Calculated properties

Within r2SCAN+D3(BJ), HfZrS3Se in Pm (+1% uniaxial strain along [001]) (remark: without LO-TO splitting) is found to have a highest-frequency Γ mode without LO–TO splitting of 318 cm⁻¹.
NbAs in I41md was studied in DFT-LDA, where its V/N equals 16.8 Å^3/atom. Experiment gives NbAs (I41md) a volume of 17.39 Å³/atom (diffraction).
Within r2SCAN+D3(BJ), Sb3AsS2Se4 in Cm (remark: doubtful) is found to have a direction-averaged hole mass m_h (harmonic mean) of 0.399 m0.
Within r2SCAN meta-GGA, TiTaCu in P4/nmm, no. 129 is found to have a phonon-limited in-plane resistivity ρ_ab at room temperature of 20.80 micro-ohm cm, a phonon resistivity ρ_ph parallel to c at room temperature of 63.00 micro-ohm cm, a λ of 0.666 and a mean free path l_e of conduction electrons at room temperature of 3.179 nm.
Within HSE06 hybrid DFT, ordered Hf0.5Zr0.5Se2 in C2/m, no. 12 (remark: doubtful: it includes the strain energy of another functional's geometry) is found to have a ΔH_f of -1.54 eV/atom.
Within r2SCAN meta-GGA, Li2CdSiSe3Te in Cm, no. 8 is found to have a direction-averaged hole mass m_h (harmonic mean) of 1.012 m0 and a highest Gamma-point phonon wavenumber of the calculated cell of 427.6 cm⁻¹.
Within MN15-L, Ta2Se in P4/nmm (-2.4% uniaxial strain along [110]) is found to have a calculated band gap E_g of 0.00 eV. In the lab, unstrained Ta2Se (P4/nmm) shows a band gap of 0 eV (a metal, no gap).
NaAuHPS4 in P1, no. 1 was studied in DFT (PBEsol), where its ΔH_f equals -0.39 eV/atom.
RbLiS in P-6m2, no. 187 (at the lattice parameters of RbLiSe) was studied in LMBJ, where its calculated band gap E_g equals 4.45 eV.
Within r2SCAN meta-GGA, Cu3AsTe2Se2 in C2, no. 5 (uniaxial strain ε = +1% along [001]) is found to have a V/N of 23.9 Å^3/atom.
NaAg2InCl6 in R3 (-1.5% biaxial strain in the (0001) plane) was studied in HISS, where its calculated band gap E_g equals 4.06 eV.
NbCo4Al in F-43m (-0.75% uniaxial strain along [001]) was studied in LAK, where its N(E) within ~0.2 eV of E_F equals 1.135 states/eV per atom.
BaMgS2 in Pmmn was studied in vdW-DF3-opt1, where its direction-averaged hole mass m_h (harmonic mean) equals 0.573 m0, its polycrystalline shear modulus in the Voigt-Reuss-Hill approximation equals 27.20 GPa, its modulus of elasticity (Hill average) equals 69.94 GPa, its Poisson's ratio from the Hill-averaged bulk and shear moduli equals 0.286, its longitudinal sound velocity v_l (polycrystalline) equals 4.904 km/s and its S-wave velocity of the polycrystalline material equals 2.687 km/s.
La3P2Se in Immm was studied in MACE-MPA-0 (machine-learned potential), where its V/N equals 28.0 Å^3/atom.
HfGe2SiO8 in I-4m2, no. 119 was studied in DFT (PBEsol), where its electron effective mass m* equals 0.36 m0.
FePd2Cu in P4/mmm, no. 123 (uniaxial strain ε = +1.5% along [001]) was studied in r2SCAN+rVV10, where its V/N equals 13.4 Å^3/atom.
Within DFT (PBEsol), Ba2AsTaO6 in Fm-3m is found to have an average electronic part of the relative permittivity of 6.184, an isotropically averaged refractive index n(λ → ∞) of 2.487 and a birefringence (n_e − n_o) of 0.000.
Within WC, VPd2Au in Fmmm is found to have a N(E) within ~0.4 eV of E_F of 0.762 states/eV per atom and a maximum atom-resolved spin moment of 1.722 Bohr magnetons.
Within SevenNet-l3i5 (machine-learned potential), K2SnHfTe3Se in Pm is found to have a S-wave velocity of the polycrystalline material of 1.520 km/s and an elastic Debye temperature θ_D of 156.0 K.
WRuCoIr in Pmmm, no. 47 was studied in DFT (PBEsol), where its ΔH_f equals -0.16 eV/atom.
alpha-PbBiVO5 was studied in M06-SX, where its calculated band gap E_g equals 4.49 eV.
In2Ga2Se3Te in Cm, no. 8 (-1% (100) biaxial strain) was studied in r2SCAN+D3(BJ), where its cell length a equals 16.88 angstrom, its b-axis lattice constant equals 3.937 angstrom, its unit-cell edge length c equals 6.833 angstrom, its density ρ equals 5.418 g/cm^3, its average nearest-neighbor distance ⟨d_NN⟩ equals 2.531 angstrom and its shortest Ga–X distance (X in the first shell) equals 2.453 angstrom.
Within RPA@r2SCAN, CuPt-ordered In0.5Ga0.5P in R3m, no. 160 is found to have a ΔE (vs. P-4m2 phase) of 12.04 meV atom⁻¹.
Within HSE06 hybrid DFT, InGaB2N4 in Amm2, no. 38 is found to have a ΔH_f of -0.20 eV/atom.